Simulation summary

[r²SCAN] Ba₃InO (space group Pm-3m, no. 221), +1% biaxial strain in the (001) plane: mean atomic volume = 34 Å3/atom
[HSE06] CdCN2 (space group I-42d): mean atomic volume = 17 Å3/atom [expt.: CdCN2 (R-3m): volume = 13.10 Å³/atom (diffraction)]
[optPBE-vdW] MgO₂Zn (space group Pmn2₁, no. 31): mean atomic volume = 13 Å3/atom
[r2SCAN+D3(BJ)] SeTe₃Zr₄ (space group I4mm, no. 107): mean atomic volume = 24 Å3/atom
[PET-OMat-S (machine-learned potential)] B₂S₆SnTi (space group R-3, no. 148), +1% biaxial strain in the (0001) plane: mean atomic volume = 21 Å3/atom
[PET-OMAD-S (machine-learned potential)] Ca6S5Se (space group C2/m): mean atomic volume = 23 Å3/atom
[HISS] N₂ScZr (space group P4/mmm, no. 123), -1% uniaxial strain along [110]: mean atomic volume = 11 Å3/atom
[r²SCAN] TaRu3 (space group Pm-3m): mean atomic volume = 15 Å3/atom
[PBEsol] SrSbO3 (space group R-3): mean atomic volume = 14 Å3/atom
[LAK] CoPtSi₄ (space group P4/mmm, no. 123), at 9 GPa: mean atomic volume = 14 Å3/atom
[r2SCAN+rVV10] AlCu₂S₄Tl (space group I-42m, no. 121): mean atomic volume = 20 Å3/atom
[r²SCAN] LaPtGa (space group P63/mmc): mean atomic volume = 23 Å3/atom